Simulation summary

[PBE] rhodium ditelluride in Pa-3: density of states within about 0.4 eV of the Fermi level = 0.642 states/eV per atom
[HSE06+D3(BJ)-ATM] Y2ScTiO6 in I4/m: theoretical band gap = 0.0 eV
[PET-MAD-S 1.6 (machine-learned potential)] ordered W0.5Mo0.5O3 in P4mm, at 3 GPa: lowest optical phonon at the zone centre (negative if imaginary) = -175.4 cm⁻¹
[PET-OMAD-S (machine-learned potential)] Hg2Zn2SeTe3 in Pm, under biaxial strain of +1% in the (001) plane: volume = 30 Å³/atom
[PBEsol] ScZnAlO4 in R3m, under biaxial strain of +2% in the (0001) plane: strain normal to the (0001) plane = -1.732 %
[revPBE] GaAlInB5N8 in Pm: electron effective mass = 0.76 m_e
[PET-OMat-S (machine-learned potential)] bcc zirconium: volume = 23 Å³/atom [lab value: volume 23.72 Å³/atom (diffraction)]
[r2SCAN] LiAgCl2 in R-3m, ε = -3% along [0001], all other strain components zero: theoretical band gap = 3.2 eV
[PBE] In3P2As in P3m1: volume = 28 Å³/atom
[PBEsol] half-Heusler yttrium platinum antimonide, under biaxial strain of +1% in the (001) plane: volume = 23 Å³/atom [lab value: unstrained YPtSb (F-43m): volume 23.05 Å³/atom (diffraction)]
[PBE] Sr3Ru2O7 in I4/mmm: lattice constant a = 3.970 Å, lattice constant c = 20.43 Å, density = 5.950 g/cm³, mean distance to the nearest neighbour = 2.136 Å [lab value: a = 3.88, c = 20.68 Å]
[PBEsol] ZrV2N3 in I4/mmm: theoretical band gap = 0.0 eV
[MACE-MPA-0 (machine-learned potential)] PbCdS2 in P3m1: formation energy = -0.5 eV/atom
[HSE06] gallium(III) antimonide, using the GaBi cell parameters: theoretical band gap = 0.0 eV [lab value: unstrained GaSb (F-43m): band gap 0.8 eV (80 K, optical absorption edge)]
[optB88-vdW] rock-salt zinc monoxide: bulk modulus = 169 GPa [lab value: bulk modulus 202.5 GPa (powder, 300 K, high-pressure X-ray diffraction)]
[LDA (VWN)] Ge2VSbSe5 in P3m1: magnetic moment = 0.2 μB/atom